Calculations on Ca4MgPd2Ge in I4/mcm with a learned potential, which relaxed it where DFT didn't yield a volume V from ML-potential-only geometry optimization of 24.99 A^3/atom, a MLIP formation energy of the MLIP-relaxed structure of -0.573 eV/atom and an E_hull (ML potential only, no DFT relaxation) of 77 meV atom⁻¹. With r2SCAN+rVV10, we obtain for Na2Ca2Eu in P-3m1 a V/N of 41 A^3/atom. With VASP (PBEsol), we obtain for ZnTe–CdTe alloy (25% CdTe) doped with Li to 10^20.6 cm⁻³, grown at 1000 °C, anion share 1 and a hydrogen partial pressure of 10^0 bar, with a post-growth anneal at 600 °C a log₁₀ of the free-hole density nh in cm⁻³ of 20.20, an acceptor level measured from the valence-band edge of 0.0459 eV, a log10(compensating charge concentration [cm^-3]) of 19.72, a log₁₀ of the solubility C_sol in cm⁻³ of 21.21 and a supersaturation expressed as a chemical potential difference of -0.113 eV. Calculations on Zr2RePd in Fm-3m, #225 (compare: structure) with PBEsol against the same structure yield an E − E_ref (PBEsol, ref: lower-energy structure in the trial report) of 46 meV atom⁻¹. With PBE, we obtain for the (331) Au surface in Fm-3m, #225 an electron work function of 5.0 eV. When Au (fcc (A1), Fm-3m) is measured, the work function is 4.9 eV. Calculations on LiBa2Si3 in P6/mmm, #191 with PBE yield a V/N of 27 A^3/atom. Calculations on Na3BaLaO4 in C2/m with r²SCAN yield a mass per unit volume of 4.33 g/cc and a cohesion energy of 4.61 eV/atom. Calculations on CsSrSb in P4/nmm, #129 with r2SCAN+rVV10 yield a net magnetic moment μ of 0.0 μ_B/atom. With r2SCAN+rVV10, we obtain for the (001) BeIn2S4 surface in P2_1/m, #11 an E_vac − E_VBM of 7.0 eV. With PET-MAD corrected by r2SCAN, by classical dynamics, we obtain for Li2SO4 in Fddd, #70 (element: Li, temperature: 600, vacancies: 2) a log₁₀ Dtr of Li (or upper bound) at 600 K for a vacancy fraction of 2% on its sublattice (classical MD, DFT-corrected potential) of -5.60 cm²/s and a log₁₀ of the 600 K Li ionic conductivity σ (Li vacancy fraction 2%, may be an upper limit) of -0.30 log₁₀ of S/cm. Calculations on BaHgF4 in R-3m, #166 with r2SCAN, with faces that a learned potential relaxed and DFT didn't yield a nanoparticle formation energy ΔEf at a size of 5 nm, using slab models relaxed only with a machine-learned interatomic potential of -2.808 eV/atom. With r2SCAN+rVV10, we obtain for PbSb2O6-type SrSb2O6 in P-31m, #162 a V/N of 14 A^3/atom. As measured, it has a volume of 14.35 Å³/atom (294 K, diffraction).